Computed values

crystal, space group, measured, functional, G [GPa], tensile modulus [GPa]
zinc-blende CdTe, F-43m, "shear modulus 14.2 GPa, Young's modulus 36.5 GPa", r2SCAN+rVV10, 14, 37
La3Ni4As4, "Immm, No. 71", -, r2SCAN+rVV10, 57, 147
cubic AlP, -, -, r2SCAN, 52, 130
HfTaFe4, "P-3m1, No. 164", -, r2SCAN, 96, 242
CaMnSe2, R-3m, -, r2SCAN, 34, 86
Na2H4Te2O7, "P-1, No. 2", -, r2SCAN+rVV10, 17, 41
Ag4Sb2O5, "Pnna, No. 52", -, r2SCAN, 17, 44
ZrPt2Cu, "Pmmn, No. 59", -, r2SCAN, 71, 190
O3-LiCoO2, -, "shear modulus 80 GPa (pulse-echo ultrasound), Young's modulus 198 GPa (pulse-echo ultrasound)", r2SCAN, 103, 255
Cu4P3Se4, "P-1, No. 2", -, r2SCAN, 24, 61
Sc5SbTe5, C2/m, -, r2SCAN, 36, 90
Sr2CeO4, Pbam, -, r2SCAN+U, 50, 129
Sr2PbO4, "Pbam, No. 55", -, r2SCAN, 50, 128
Li9V5Si2O16, "P-1, No. 2", -, r2SCAN+U, 84, 207
SiTeS, "P21/c, No. 14", -, r2SCAN+rVV10, 7, 18
Hg2Cd2TeS3, "C2, No. 5", -, r2SCAN+rVV10, 14, 39